NbIrCo₂ (Amm2, no. 38), under uniaxial strain of +1% in the [010] direction; r2SCAN; cell volume per atom: 13.0 Å^3/atom
V₃GeN (Cmcm, no. 63), biaxially strained by +1.2% in the (001) plane; r2SCAN; maximum first-shell V–neighbour separation r_max: 2.026 Å; strain perpendicular to the (001) plane: -0.998 %
SrTiO₃ (I4/m, no. 87), biaxially strained by +1% in the (001) plane; PET-OMAD-S (machine-learned potential); E_strain: 0.579 meV/atom; mean in-plane normal stress in the tension-positive convention: 0.754 GPa
NbWGe₂Si₂ (C2/m, no. 12), biaxially strained by -1.6% in the (001) plane; r2SCAN; cell volume per atom: 14.5 Å^3/atom
Cu₂HgSnS₄ (I4̄, no. 82); HSE06; calculated E_gap: 0.69 eV [observed: Cu2HgSnS4 (I-42m): band gap = 0.9 eV (powder, diffuse reflectance)]
NbTiMoS₆ (P3m1, no. 156), biaxially strained by -1% in the (0001) plane; HSE06+D3(BJ); density of electronic states g(E) within roughly 0.2 eV on either side of the Fermi level: 0.246 states/eV per atom; E_strain: 3.070 meV/atom; mean in-plane normal stress in the tension-positive convention: -2.942 GPa
SnV₂S₂Se₄ (C2/m, no. 12); r2SCAN; density of electronic states g(E) within roughly 0.2 eV on either side of the Fermi level: 0.408 states/eV per atom
Ti₄TaAl₅ (P4/mmm, no. 123); PET-OMat-S (machine-learned potential); cell volume per atom: 16.3 Å^3/atom
W2Mo3Ni (Pmmm); HSE06; density of electronic states g(E) within roughly 0.2 eV on either side of the Fermi level: 0.671 states/eV per atom
SrSc₂FeO₆ (R3̄, no. 148); r2SCAN; maximum local spin moment: 1.876 Bohr magnetons
Hf₃PO (Cmcm, no. 63); r2SCAN; ρ_calc: 12.60 g/cm3; average distance from each atom to its closest neighbor: 2.335 Å; cell length a: 3.408 Å; unit-cell edge length b: 10.96 Å; c-axis lattice parameter: 8.225 Å; average nearest-neighbor distance at the 6-coordinate O site: 2.300 Å
Sr₃Zn₂P₄ (C2/m, no. 12); PBEsol; Voigt–Reuss–Hill shear modulus: 38.66 GPa; Young's modulus (Voigt–Reuss–Hill average): 95.31 GPa; Poisson's ratio from the Hill-averaged bulk and shear moduli: 0.233; vL (polycrystal): 5.076 km/s; speed of sound (shear waves, polycrystal): 2.996 km/s; Debye characteristic temperature from elastic data: 351.8 K